First-principles data

| crystal | space group | method | result | lab value |
|---|---|---|---|---|
| K₃Cu₃As₂ | #166 | r2SCAN+rVV10 | volumetric mass density 3.99 g/cm3; cohesive energy per atom 3.04 eV atom⁻¹ | - |
| RaAu2 | I41/amd | anisotropic Eliashberg theory in PBEsol | superconducting critical temperature Tc (anisotropic Migdal–Eliashberg) 0.0 K | - |
| SnPo2 | P-3m1 | r²SCAN | volumetric mass density 8.64 g/cm3; decomposition energy (negative if stable) 55 meV per atom; cohesive energy per atom 2.58 eV atom⁻¹; density of states at the Fermi level 0.56 per eV per atom | - |
| Y2O2(O2) | C2/m | HSE | high-frequency dielectric constant 3.63; frequency of the lowest-lying optic mode at the zone centre 141 1/cm; frequency of the highest optical mode at the Γ point (LO–TO splitting included) 989 1/cm | - |
| antiperovskite Sr₃SbN | - | HSE | calculated Eg 0.95 eV | band gap = 1.15 eV (powder, diffuse reflectance) |
| K2NbO3(OH) | Pc | r²SCAN | B0 55 GPa | - |
| Na₂CdGeO₄ | #31 | r²SCAN | volumetric mass density 4.24 g/cm3; decomposition energy (negative if stable) 9 meV per atom; cohesive energy per atom 4.07 eV atom⁻¹ | - |
| K₂LiBP₂ | #71 | r2SCAN+rVV10 | enthalpy of formation -0.47 eV atom⁻¹ | - |
| Cd₃Br₂F₄ | #166 | r2SCAN+D4 | cell volume per atom 18.2 A^3/atom | - |
| LuSBr | #59 | r²SCAN | volumetric mass density 5.41 g/cm3; decomposition energy (negative if stable) -18 meV per atom; cohesive energy per atom 5.11 eV atom⁻¹ | density = 5.67 g/cm³ (FeOCl type, X-ray density) |
| Cd(SCN)₂ | #58 | r2SCAN, of the electrons alone, at long wavelengths | real part of the refractive index 1.808; optical birefringence 0.307 | - |
| HgIF | #24 | HSE06+D3 | cell volume per atom 29.4 A^3/atom | - |
| YNiGa | Pnma | r²SCAN | volumetric mass density 6.75 g/cm3; decomposition energy (negative if stable) -30 meV per atom; cohesive energy per atom 4.53 eV atom⁻¹; density of states at the Fermi level 0.60 per eV per atom | - |
| BaAu₅ | #191 | GGA-PBEsol | fully quasi-harmonic average linear thermal expansivity at room temperature using the PBEsol functional 18.3 10⁻⁶/K; fraction of the positive thermal expansion canceled by negative-Grüneisen modes at room temperature (PBEsol) 0.0 %; PBEsol-calculated average linear TEC mismatch with a 21 × 10⁻⁶ K⁻¹ target at room temperature 5.1 10⁻⁶/K | - |
| Rb2Li2ZrTe4 | Ibam | r²SCAN | static dielectric constant κ 8.6 | - |
| beta-LiPb | #221 | derived from r2SCAN and from Eliashberg theory (on PBEsol's linear response) | thermodynamic critical field μ₀H_c(T = 0 K) 21 mT | - |
| Na₂MgSnTe₄ | #7 | r2SCAN+rVV10 | calculated Kane energy parameter of the lowest vertical band-to-band transition 0.01 eV; calculated absorption onset relative to the band gap 0.37 eV | - |
| Li2CuAlAs2 | P-4m2 | r²SCAN | volumetric mass density 4.26 g/cm3; decomposition energy (negative if stable) 38 meV per atom; cohesive energy per atom 3.29 eV atom⁻¹ | - |
| Li2Cd2GePo5 | C2 | HSE | enthalpy of formation -0.42 eV atom⁻¹ | - |
| Ca₃C₂H₂(CN₂) | #8 | r2SCAN+rVV10 | enthalpy of formation -0.65 eV atom⁻¹ | - |
| BeZrTe | #139 | PET-MAD, harmonic (on a structure that the potential relaxed and DFT didn't) | lowest Γ-point optical phonon frequency from a machine-learned potential (negative if imaginary) 53 1/cm; ML-potential frequency of the top Gamma-point phonon excluding the LO shift 444 1/cm; MLIP-predicted frequency of the softest cell-doubling mode (negative for an unstable mode) -172 1/cm; frequency of the most unstable phonon mode with a machine-learned interatomic potential (negative, or 0 if all modes are stable) -172 1/cm; upper limit of the phonon spectrum predicted by an ML potential 446 1/cm | - |
| VSbO4 | Pna21 | r2SCAN+rVV10 | magnetization M 0.00 μB/atom | - |
| SnWO₄ | #198 | r²SCAN | magnetization M 0.00 μB/atom | - |
| LaCd₂ | #191 | r²SCAN | magnetization M 0.00 μB/atom | - |